At the DFT-r2SCAN level, Mg2TaAlB8 [P6/mmm] shows a L* (CIELAB colour) of 73, a colour parameter a* of -2, a yellowness (b*) of 7 and a CIE 1976 a,b chroma of 8.

At the DFT-r2SCAN level, Sr₁₀Ge₆F [I-42m] shows a Sr–F nearest-neighbor distance of 2.50 Å, a nearest-neighbour Ge–Ge distance of 2.57 Å and a Sr–Ge nearest-neighbor distance of 3.27 Å.

At the r2SCAN+rVV10 level, RbHgSnTe₃ (rubidium mercury tin telluride) [Cmcm] shows a reflectivity at 450 nm of 35 %, a reflectivity at 550 nm of 37 %, a reflectivity at 633 nm of 34 % and a reflectivity at 650 nm of 33 %.

At the DFT-r2SCAN level, ScRhCu2 [I4/mmm] shows an avg. Bader charge (Sc) of 1.54 e, an avg. Bader charge (Rh) of -0.99 e and an avg. Bader charge (Cu) of -0.27 e.

At the r2SCAN+U+rVV10 level, MnH₂P₃O₁₀·2H₂O [P2/c] shows a magnetic moment of 0.0 μB per atom.

At the DFT-r2SCAN level, intermetallic Sc₇Zr₂ [P-31m] shows a nearest-neighbour Sc–Sc distance of 3.22 Å and a Sc–Zr nearest-neighbor distance of 3.22 Å.

At the DFT-r2SCAN level, ZrTi4Co [C2/m] shows a V/N of 17 A^3/atom.

At the r2SCAN+rVV10 level, C14H21NO3 [P21] shows a hole eff. mass (b direction) of 5.9 m_0 and an effective hole mass along a direction tilted 2° from the normal to the b–c plane of 41 m_0.

According to r2SCAN+rVV10, gold monosulfide (AuS) [C2/m] has a bulk modulus of 34 GPa.

At the DFT-r2SCAN level, intermetallic Sm₅Ga₃ [P4/ncc] shows a plasma energy ħω_p of 1.58 eV, a Fermi-surface rms average of v_F of 1.93 ×10⁵ m/s, a product of resistivity and mean free path of 40.9 ×10⁻¹⁶ Ω m², a lowest free-carrier plasma energy of 1.54 eV, a ħω_p (max) of 1.60 eV and a figure of merit ρλ along the optimal transport axis of 38.3 ×10⁻¹⁶ Ω m².

At the r2SCAN+rVV10 shifted to the HSE06 gap level, Ba₂InTe₄ (barium indium telluride) [P-1] shows a theoretical absorption onset relative to the band gap of 0.06 eV, a direct absorption edge (α = 10 μm⁻¹) of 2.61 eV, a direct absorption coefficient at 589 nm of 3.0 per μm and a limiting efficiency of a 0.5-micrometre-thick solar cell based on the direct absorption spectrum of 29.0 %.

At the DFT-r2SCAN level, calcium dialuminate (CaAl₄O₇) [Pmn2₁] shows a band-gap shift per unit pressure of 82.9 meV/GPa, a theoretical band gap volume deformation potential of -3.46 eV, a theoretical volume deformation potential of the minimum direct band gap of -3.42 eV and a bulk modulus of elasticity of 41.7 GPa. Experiment gives CaAl4O7 (C2/c) a bulk modulus of 123 GPa (single crystal, high-pressure synchrotron single-crystal X-ray diffraction).

At the DFT-r2SCAN level, RbLi7Ge8 [P63mc] shows a formation energy of -0.3 eV per atom.

According to DFT-r2SCAN, intermetallic YNiPd₂Ga₄ [R-3m] has a L* (CIELAB colour) of 75, a colour parameter a* of 1, a yellowness (b*) of 2 and a CIE 1976 a,b chroma of 2.

According to r2SCAN+rVV10, Ba₃As₂S₇ [C2/c] has a V/N of 28 A^3/atom.

At the r2SCAN+rVV10 level, RbKNbBr₆ (rubidium potassium niobium bromide) [P-31c] shows a valence-band effective DOS at 300 K of 1.9e+20 cm⁻³, a spacing between the uppermost valence band and the next one of like spin of 0.00 eV and an absolute VBM↑–VBM↓ separation of 1.72 eV.

At the DFT-r2SCAN level, SmScSi (samarium scandium silicide) [I4/mmm] shows a Sc–Si nearest-neighbor distance of 2.88 Å and a Sm–Si nearest-neighbor distance of 3.13 Å.

According to r2SCAN+rVV10, Ca5Al2Bi6 [Pbam] has a stiffness matrix element C11 of 60.9 GPa, a stiffness matrix element C12 of 19.3 GPa, a stiffness matrix element C13 of 29.3 GPa, a stiffness matrix element C22 of 69.4 GPa, a stiffness matrix element C23 of 22.3 GPa and a stiffness matrix element C33 of 75.6 GPa.

According to DFT-r2SCAN, Hf2Co2Ir2GaAl [P-4m2] has a DOS at E_F of 0.27 per eV per atom.

According to r2SCAN+rVV10, C₁₁H₁₆BrN [P2₁] has a conduction-band effective mass at 13° from the c axis of 6.1 m_0, an effective electron mass in the b direction of 6.2 m_0 and an electron eff. mass (13° off the (100) normal) of 10 m_0.

At the r2SCAN+rVV10 level, ordered TlBr₀.₂₅Cl₀.₇₅ [Pmmm] shows an E_above_hull of 4 meV per atom, a cohesive energy (E_coh) of 3.00 eV per atom, a density ρ of 7.39 g/cm³ and a SOC-corrected formation energy of -1.057 eV per atom.

According to r2SCAN+rVV10, C₁₂H₁₃Cl₃O [P2₁] has a V/N of 11 A^3/atom.

At the DFT-HSE06 level, K₂PdSb₂ (potassium palladium antimonide) [Cmcm] shows a theoretical minimum direct energy gap of 1.44 eV, a theoretical band gap with SOC of 1.20 eV and a theoretical direct band gap with SOC of 1.42 eV.

According to r2SCAN+U, MnP₂O₇ [P6₃/m] has an avg. Bader vol. (Mn) of 6.5 Å³, an avg. Bader vol. (P) of 2.8 Å³ and an avg. Bader vol. (O) of 14.7 Å³.